DFT results

Formula, Space group, Case, lab value, Functional, Remark, Result
CNa2SSr2, No. 174, "S-site Cl (Cl_{S}) (site 2 of 3), on 1 of 6 sublattice sites", -, PBE+D3(BJ), "doubtful: the moment doesn't fit the electron count, so bands are partly filled on this k-mesh", total spin moment ms of the cell 0.555 μB; largest on-site spin moment 0.040 μB
ordered Ge1.5Si1.5N4, No. 146, "neutral N self-interstitial (N_{i}), supercell of 28 atoms", -, HSE06@PBE, -, calculated gap between the highest occupied and lowest unoccupied levels 1.969 eV; total spin moment ms of the cell 1 μB; largest on-site spin moment 0.169 μB
W2MoN3, P-6m2, "neutral Mo vacancy, under +2% of biaxial strain in the (0001) plane, 24-atom cell, from the pure elements", -, MACE-MPA-0 (machine-learned potential), -, ΔEf 0.3 eV
ordered In0.5Al0.5N, No. 160, -, "In0.5Al0.5N (alloy, wurtzite, P63mc): optical gap 2.56 eV (film, sputtered on sapphire, degenerate n-type 10^20-10^21 cm-3, Burstein-Moss shifted)", HSE06+D3(BJ), -, calculated widest DOS gap near the Fermi level EF 1.946 eV; calculated gap between the highest occupied and lowest unoccupied levels 1.946 eV
N2OSiTi, No. 9, -, -, MACE-MPA-0 (machine-learned potential), -, G_VRH 32.39 GPa; E_VRH 85.30 GPa; Poisson's ratio from the Hill-averaged bulk and shear moduli 0.317; longitudinal sound speed in the polycrystalline material 6.601 km/s; transverse sound velocity vt of the polycrystalline aggregate 3.418 km/s; ΘD (elastic) 468.5 K
ordered Hg0.5Zn0.5Se0.5Te0.5, No. 156, "(11-20) face, 12.9 Å thick", -, SCAN, doubtful: it includes the strain energy of another functional's geometry, surface energy γ 0.2 J/m2
CaF2-type CoSi2, -, "(110) face, 5.6 Å thick", -, DFT (LDA), doubtful: it includes the strain energy of another functional's geometry, surface energy γ 2.0 J/m2
magnesium sulfide (MgS), No. 186, "(10-10) face, 6.9 Å thick", -, PBE0@PBE, -, IP 7.3 eV
ordered Sn0.5Ge0.5BrI, No. 10, "2D sheet, 3-layer stack", -, rVV10, -, IP 6.0 eV
In3AlN4, P3m1, "neutral In-on-Al antisite, 32-atom cell, from the pure elements", -, DFT (PBEsol), -, ΔEf 2.2 eV
CSi, No. 156, -, "CSi (4H polytype, P63mc): band gap 3.26 eV", DFT (PBE), -, calculated widest DOS gap near the Fermi level EF 1.748 eV; calculated gap between the highest occupied and lowest unoccupied levels 1.748 eV
CNZr2, No. 123, "neutral N vacancy (V_{N}), supercell of 32 atoms", -, DFT (r2SCAN), -, average DOS within approximately ±0.4 eV of the Fermi level 0.239 states/eV per atom
tantalum niobium phosphide (Ta2NbP3), No. 5, "Ta-site Ti (Ti_{Ta}) (site 1 of 2), on 1 of 10 sublattice sites", -, MACE-MPA-0 (machine-learned potential), -, substitution energy E_sub -0.5 eV
Ge2SiN4, Pm, -, -, MACE-MPA-0 (machine-learned potential), -, enthalpy of formation -0.5 eV atom⁻¹
PtNi2, P2/m, -, -, vdW-DF-cx, doubtful: it includes the strain energy of another functional's geometry, enthalpy of formation 0.0 eV atom⁻¹
ordered Ge0.25Si0.75, No. 11, "neutral Ge vacancy (V_{Ge}) (next to 3 Ge and 1 Si), 32-atom simulation cell, Ge-rich chemical potentials", -, DFT (LDA), doubtful: it includes the strain energy of another functional's geometry, ΔEf 2.8 eV
gallium scandium oxide (GaSc3O6), No. 148, "neutral Sc vacancy (V_{Sc}) (site 2 of 2), 40-atom cell, μi = μi(pure element)", -, DFT (PBE), -, ΔEf 12.3 eV
HfZrO4, Pmmn, -, -, HSE06@PBE, -, calculated band-gap energy 6.3 eV
In3P2Sb, No. 44, "(010) face, 13.1 Å thick", -, hybrid DFT (HSE06), -, calculated minimum vertical band gap 1.014 eV
ordered PbS0.8Se0.2, No. 139, -, -, DFT (LDA), -, enthalpy of formation -0.6 eV atom⁻¹
VPd3Ni2SiGe2, Pm, -, -, SevenNet-l3i5 (machine-learned potential), -, B0 175 GPa
ordered Hf1.5Ti0.5CN, No. 99, -, -, DFT (PBE), -, volume 12 Å3/atom
B1 CdO, -, "Cd-site Cr (Cr_{Cd}), Cr doping level: 25%", -, AM05, "doubtful: the moment doesn't fit the electron count, so bands are partly filled on this k-mesh", total spin moment ms of the cell 3.888 μB; largest on-site spin moment 3.736 μB
CoNi2Al3, P-3m1, "(10-10) surface, 7.0 Å film", -, DFT (PBEsol), -, average nearest-neighbor distance ⟨dNN⟩ 2.378 Å; film thickness t from the outermost nuclear positions 5.737 Å; closest atom–atom distance 2.315 Å
ordered Ge0.75Si0.25, No. 156, -, -, DFT (PBE), -, volume 23 Å3/atom
Na2TaNbO6, C2, -, -, SevenNet-l3i5 (machine-learned potential), -, volume 14 Å3/atom
rock-salt MnO, No. 225, "(110) face, 9.4 Å thick", -, DFT (PBE), not the ground state, work function φ 3.4 eV
intermetallic FePtNi, No. 156, -, -, vdW-DF2, -, average DOS within approximately ±0.4 eV of the Fermi level 0.915 states/eV per atom; spin polarization P close to the Fermi level -54.30 %; largest on-site spin moment 2.783 μB
HfZrC2, R-3m, "(10-10) surface, 3.8 Å film", -, DFT (PBE), -, average nearest-neighbor distance ⟨dNN⟩ 2.172 Å; film thickness t from the outermost nuclear positions 2.330 Å; closest atom–atom distance 2.146 Å
Al2NP, R3m, "neutral N vacancy, 28-atom cell, from the pure elements", -, SevenNet-l3i5 (machine-learned potential), -, ΔEf 3.1 eV
aluminum tantalum oxide (AlTaO4), No. 12, "(001) face, 18.6 Å thick", -, WC, -, conduction band minimum below the vacuum level 3.1 eV
intermetallic Li5Sn2, No. 166, "(0001) face, 19.8 Å thick", -, PBE+SOC, doubtful: it includes the strain energy of another functional's geometry, surface energy γ 0.7 J/m2